Calculated properties

WPtAu (I4mm) by r²SCAN+rVV10 → average DOS within approximately ±0.2 eV of the Fermi level 0.482 states/eV per atom, average electron speed at the Fermi level 6.022 10⁵ m/s, direction-averaged Drude plasma frequency 5.864 eV, unscreened plasma energy in the basal plane 6.248 eV, mean ρ$_{0}$ × λ over crystal directions 10.05 10⁻¹⁶ Ω m², bulk resistivity × MFP, basal plane 8.915 10⁻¹⁶ Ω m²
CuSiBiS (R3m) by PET-OMAD-S (machine-learned potential) → lowest zone-centre optic mode frequency (negative when imaginary) 42.47 cm-1, lattice thermal conductivity at room temperature, averaged over x, y and z 4.909 W m-1 K-1, κ$_{ph}$(300 K) perpendicular to the c axis 6.131 W m-1 K-1, lattice thermal conductivity in the c direction at room temperature 2.467 W m-1 K-1, directionally averaged lattice thermal conductivity at room temperature without isotope scattering 4.940 W m-1 K-1
Sr5Se4Te (Immm), +1.2% uniaxial strain along [001] by BEEF-vdW → E$_{strain}$ 0.789 meV per atom, uniaxial stress σ (positive in tension) 0.665 GPa
half-Heusler ScAuSn, at a pressure of 2 GPa by r2SCAN → average volume per atom 22.2 Å^3/atom; vs lab value: ScAuSn (F-43m) at ambient pressure: volume 22.04 Å³/atom (diffraction)